First-principles data

PBE run on FeRbTe2 in #15, -1.5% biaxial strain in the (100) plane (remark: doubtful: the gap is so narrow that the bands may be inverted) finished: mean electron effective mass = 1.96 m_e
PBEsol run on hexagonal Ag2O in #164, +3% biaxial strain in the (0001) plane (remark: without LO-TO splitting) finished: highest zone-center phonon frequency = 317 cm-1; vs lab value: unstrained Ag2O (Pn-3m): highest zone-centre phonon = 540 cm⁻¹ (powder, 300 K, far-infrared absorption)
HSE06 run on C3Si in #115, +2% biaxial strain in the (001) plane finished: computed band gap = 2.60 eV
LDA run on SnGeS4 in #10 finished: volume = 20.0 Å³/atom
MACE-MPA-0 (machine-learned potential) run on TaTiPb2O6 in #123 finished: bulk modulus = 158 GPa
r²SCAN+SOC run on alpha-MgPd3 in #139 finished: density of states within about 0.2 eV of the Fermi level = 0.797 states/eV per atom
PBEsol run on MoTiHfN3 in #156, -3% biaxial strain in the (11-20) plane finished: density of states within about 0.2 eV of the Fermi level = 0.487 states/eV per atom, mean in-plane stress, positive in tension = -15.46 GPa
rVV10 run on PbSnGe2Se4 in #6, +0.75% biaxial strain in the (001) plane finished: hole mass (harmonic mean over directions) = 0.396 m_e, energy relative to the unstrained cell = 0.698 meV/atom, mean in-plane stress, positive in tension = 0.575 GPa
RPBE+SOC run on Hf2ZrC2Si in #156, -3.6% biaxial strain in the (0001) plane finished: computed band gap = 0.00 eV
PBE+D3(BJ) run on ZnO in P4/nmm (remark: without LO-TO splitting) finished: highest zone-center phonon frequency = 558 cm-1; vs lab value: ZnO (P63mc): highest zone-centre phonon = 552 cm⁻¹ (the silent B1 mode, at 10 K, by inelastic neutron scattering, on a single crystal)
rSCAN run on VCl3 in R-3, at 6 GPa finished: largest spin moment on one atom = 1.726 μB
r²SCAN run on PtHfSi in #216 finished: lowest optical phonon at the zone centre (negative if imaginary) = 183.5 cm⁻¹, mean electronic relative permittivity = 14.03, long-wavelength refractive index (mean over directions) = 3.746, birefringence (extraordinary less ordinary index) = 0.000
LAK run on TiHf2C3 in #71 finished: density of states within about 0.2 eV of the Fermi level = 0.114 states/eV per atom
r²SCAN+rVV10 run on CdSO4 in #63 (remark: doubtful: it includes the strain energy of another functional's geometry) finished: formation energy = -1.63 eV/atom; vs lab value: CdSO4 (Pmn21): formation enthalpy = -926.17 kJ/mol (298 K)
GW (G0W0 from PBE) run on AlScN2 in #123 finished: computed band gap = 1.89 eV
PBEsol run on TiSiO4 in #13, at 8 GPa (remark: doubtful) finished: mean electron effective mass = 2.11 m_e